Computed values

HSE run on ScNbO₄ (P2₁/c, No. 14) finished: mean atomic volume = 11.7 Å^3/atom
r²SCAN run on Fe2Al (P-3m1) finished: mean atomic volume = 12.3 Å^3/atom
r2SCAN+rVV10 run on ordered Mg₀.₇₅Zn₀.₂₅S (P4̄3m, No. 215) finished: mean atomic volume = 21.7 Å^3/atom
r2SCAN+rVV10 run on WMo₂O₈ (Cmmm, No. 65) finished: mean atomic volume = 13.2 Å^3/atom
r²SCAN run on RbZr₂Sb₃O₁₂ (R3̄c, No. 167) finished: mean atomic volume = 18.8 Å^3/atom
r²SCAN run on ErCoSi₂ (Cmcm, No. 63) finished: mean atomic volume = 15.7 Å^3/atom
GGA-PBEsol run on Sm₂CoGa₈ (P4/mmm, No. 123) finished: mean atomic volume = 17.9 Å^3/atom
r²SCAN run on YSb₃Se₆ (R3m, No. 160) finished: mean atomic volume = 28.5 Å^3/atom
r²SCAN run on Lu₂Ir₃Al (P6₃/mmc, No. 194) finished: mean atomic volume = 17.1 Å^3/atom
r²SCAN run on Nb₂As₄O₁₅ (P2₁, No. 4) finished: mean atomic volume = 15.4 Å^3/atom
GGA-PBEsol run on YRu₃Si₂ (P6/mmm, No. 191) finished: mean atomic volume = 15.7 Å^3/atom
r²SCAN run on Cs₄MgCl₆ (R3̄c, No. 167) finished: mean atomic volume = 35.7 Å^3/atom
r2SCAN+rVV10 run on Ag2ZnSiTe4 (I-42m) finished: mean atomic volume = 29.5 Å^3/atom
GGA-PBEsol run on Zr₄CuO₂ (Cmcm, No. 63) finished: mean atomic volume = 14.8 Å^3/atom
r²SCAN run on HoPtSn (P6̄2m, No. 189) finished: mean atomic volume = 21.3 Å^3/atom [observed: volume 21.00 Å³/atom (diffraction)]
r²SCAN run on HfNbC₂ (R3̄m, No. 166) finished: mean atomic volume = 11.8 Å^3/atom